First-principles data

| Formula | Symmetry | Case | experiment | Method | Remark | Result |
|---|---|---|---|---|---|---|
| Si3C2 | Cm | - | - | DFT (LDA) | - | electronic DOS in a window of about ±0.2 eV centered on the Fermi energy 0.147 states/eV per atom |
| magnesium copper tin germanide Mg₄Cu₂SnGe | P6̄m2 | - | - | DFT-r2SCAN | - | electronic DOS in a window of about ±0.2 eV centered on the Fermi energy 0.317 states/eV per atom |
| Mg4ZnO5 | I4/m | +1.5% biaxial strain in the (100) plane | - | DFT-PBEsol | without LO-TO splitting | maximum zone-center phonon frequency (no LO-TO splitting) 522 1/cm |
| ordered W₀.₂₅Mo₀.₇₅Te₂ | Imm2 | (010)-plane biaxial strain: -1.5% | - | DFT-HSE06 | - | calculated direct gap E_g,dir 1.302 eV |
| W-V compound W₂V₃ | Fmmm | - | - | DFT-r2SCAN | - | volume per atom 14.4 Å³ per atom |
| zinc bismuth tin oxide ZnBi₂SnO₆ | R3 | - | - | DFT-r2SCAN | without LO-TO splitting | maximum zone-center phonon frequency (no LO-TO splitting) 640 1/cm |
| NiAs-type barium oxide | P6₃/mmc | - | BaO (Fm-3m): thermal conductivity = 2.3 W/(m K) (300 K), thermal conductivity = 3 W/(m K) (ceramic, 298 K) | DFT-PBEsol | - | lattice thermal conductivity at 300 K, averaged over x, y and z 4.237 W/(m·K); lattice contribution to the thermal conductivity normal to the c axis at 300 K 3.937 W/(m·K); lattice contribution to the c-axis thermal conductivity at 300 K 4.837 W/(m·K); average κ_L at 300 K (isotopically pure) 4.246 W/(m·K) |
| cadmium scandium indium oxide Cd₂Sc₃InO₈ | R3̄m | (0001)-plane biaxial strain: -1.2% | - | DFT-r2SCAN | - | static dielectric constant ε_0 13.4 |
| Y-Pt-Au compound Y₂PtAu | Fm3̄m | - | - | PET-OMAD-S (machine-learned potential) | without LO-TO splitting | maximum zone-center phonon frequency (no LO-TO splitting) 175 1/cm |
| Ti-Ni compound Ti₂Ni | I4/mmm | (001)-plane biaxial strain: +1.2% | - | DFT-r2SCAN | - | softest optical mode frequency at q = 0 (negative if unstable) 171.8 1/cm |
| As₂B₃InSb₂ | Amm2 | -4.5% biaxial strain in (001), no Poisson relaxation | - | DFT-r2SCAN | - | softest optical mode frequency at q = 0 (negative if unstable) 17.95 1/cm |
| TaNbAsSb | Pmm2 | - | - | PET-OMAD-S (machine-learned potential) | - | volume per atom 19.0 Å³ per atom |
| famatinite-type In₀.₇₅Ga₀.₂₅As | - | - | - | DFT-PBEsol | - | volume per atom 26.8 Å³ per atom |
| bulk Janus 3R-MoSSe | - | at p = 6 GPa | - | DD-RSH-CAM | - | calculated direct gap E_g,dir 2.097 eV |
| C₂SiTi | P4̄m2 | - | - | PET-OMat-S (machine-learned potential) | - | softest optical mode frequency at q = 0 (negative if unstable) 241.2 1/cm |
| BeMgCd2Te4 | Cm | - | - | r2SCAN+D4+SOC | doubtful: it includes the strain energy of another functional's geometry | enthalpy of mixing ΔH_mix from the Cm end members BeCd₃Te₄ and BeMg₃Te₄ 4.481 meV atom⁻¹ |
| BrH₄ILiNaO₂ | Pm | - | - | r2SCAN+D3(BJ)-ATM | - | highest phonon frequency at q = 0 for the cell used in the calculation 3565 1/cm |
| Bi₂K₂O₂SSe | P4mm | - | - | r2SCAN+D3(BJ) | - | formation energy -0.95 eV atom⁻¹ |
| Cd₃S₂Se | Pmn2₁ | - | - | DFT-PBEsol | - | softest optical mode frequency at q = 0 (negative if unstable) 31.72 1/cm; lattice thermal conductivity at 300 K, averaged over x, y and z 7.235 W/(m·K); average κ_L at 300 K (isotopically pure) 7.402 W/(m·K) |
| zinc hexafluorotitanate | Fm3̄m | - | - | DFT (LDA) | doubtful: it includes the strain energy of another functional's geometry | formation energy -3.18 eV atom⁻¹ |
| YV2Ga2 | I4/mmm | at 5 GPa | - | WC | - | electronic DOS in a window of about ±0.2 eV centered on the Fermi energy 0.969 states/eV per atom |
| Hf-V-W compound HfVW | P4/nmm | - | - | DFT-PBEsol | - | ab-plane ρ × λ 5.926 10⁻¹⁶ Ω m²; ρ_0λ along c 14.20 10⁻¹⁶ Ω m²; Poisson's ratio (Voigt–Reuss–Hill average) 0.388; v_L (polycrystal) 4.033 km/s; polycrystalline transverse sound velocity 1.724 km/s; elastic-constant Debye temperature T_D 227.8 K |
| B₂NP | R3m | - | - | r2SCAN-L | - | volume per atom 8.8 Å³ per atom |
| molybdenum vanadium boride MoV₂B₆ | P6/mmm | - | - | MS2 | - | electronic DOS in a window of about ±0.2 eV centered on the Fermi energy 0.382 states/eV per atom |